potassium sodium tungsten oxide K3NaW2O8 (C2/c, no. 15) by r2SCAN+rVV10 => calculated E_gap 5.57 eV
SrSb2F12 (P-4m2, no. 115) by HSE06+D3 => calculated E_gap 7.67 eV
Sn8CoZn7Cu16S32 (I-4, no. 82) by r2SCAN meta-GGA => calculated E_gap 0.53 eV
thallium gold bromide TlAuBr4 (C2/c, no. 15) by r2SCAN+rVV10 => calculated E_gap 1.40 eV
double perovskite Cs2AgAlBr6 (Fm-3m) by HSEsol => calculated E_gap 2.37 eV
lanthanum gallium zirconium oxide La3Ga5ZrO14 (P321, no. 150) by HSE06 hybrid DFT => calculated E_gap 5.64 eV
KSrVO4 (P212121) by HSE06 hybrid DFT => calculated E_gap 5.50 eV
radium titanium tantalum oxide Ra2Ti3Ta4O18 (P21/c, no. 14) by HSE06 hybrid DFT => calculated E_gap 4.55 eV
DyBiSe3 (Pnma) by HSE06 hybrid DFT (remark: 4f levels left out) => calculated E_gap 1.79 eV
beryllium cobalt oxide Be15CoO16 (Cm, no. 8) by HSE06 hybrid DFT => calculated E_gap 5.42 eV
barium thallium nitride Ba3TlN (C2/m, no. 12) by HSE06 hybrid DFT => calculated E_gap 0.00 eV
ytterbium vanadium oxide YbVO3 (Pnma, no. 62) by HSE06 hybrid DFT => calculated E_gap 1.36 eV
KP3O8 (P-3) by r2SCAN meta-GGA => calculated E_gap 6.06 eV
Sc6SiS5 (C2/m, no. 12) by r2SCAN+rVV10 => calculated E_gap 0.00 eV
Sr24Hf3ReO32 (Pm-3m) by HSEsol => calculated E_gap 2.54 eV
LiIn5S8 (P-42m) by r2SCAN+rVV10 => calculated E_gap 1.69 eV
Sr6BiAlB6O18 (R-3, no. 148) by DD-r2SCANH with spin-orbit coupling => calculated E_gap 5.94 eV
CF4 (C2/c, no. 15), start: r²SCAN by GW (G0W0 from r2SCAN) => calculated E_gap 15.67 eV
LSO (Lu2SiO5) by DD-r2SCANH with spin-orbit coupling => calculated E_gap 7.71 eV; vs lab value: optical gap = 6.6 eV (8 K)
Pd3Zn intermetallic (Pm-3m, no. 221) by HSE06 hybrid DFT => calculated E_gap 0.00 eV
strontium platinum oxide Sr2Pt3O8 (C2/m, no. 12) by r2SCAN meta-GGA => calculated E_gap 1.45 eV
MgCu2SiSeS3 (Cm, no. 8) by HSE06 hybrid DFT => calculated E_gap 2.68 eV
calcium lanthanum gallium oxide CaLaGa3O7 (P21, no. 4) by DD-r2SCANH with spin-orbit coupling => calculated E_gap 6.42 eV
silver zinc indium telluride AgZn2InTe4 (I-42m, no. 121) by HSE06 hybrid DFT => calculated E_gap 1.46 eV